[DFT-LDA] (110) Hf3Au5 surface (P4/mmm), film 9.9 angstroms in thickness: calculated band gap = 0.00 eV
[DFT (PBEsol)] Sr4PbS5 (I4/m), (110) surface, 13.3 Å film: calculated band gap = 2.33 eV
[r2SCAN meta-GGA] Rb2ZrCl4Br2 (C2/m): calculated band gap = 3.56 eV [experiment: Rb2ZrCl4Br2 (alloy, Fm-3m): optical gap = 3.78 eV (optical band gap)]
[r2SCAN meta-GGA] ordered AgGe2As2.5P0.5 (P1): calculated band gap = 0.00 eV
[HSE06 hybrid DFT] KNaPdS2 (Cmc2_1): calculated band gap = 2.27 eV
[HSE06 hybrid DFT] Rh10SiGe5 (Pm): calculated band gap = 0.00 eV
[r²SCAN+SOC] ordered Hf0.5Ti0.5Ag (P4mm): calculated band gap = 0.00 eV
[DFT (PBEsol)] ordered CdSnP1.5Sb0.5 (C2) (remark: doubtful: the gap is so narrow that the bands may be crossed or inverted): calculated band gap = 0.07 eV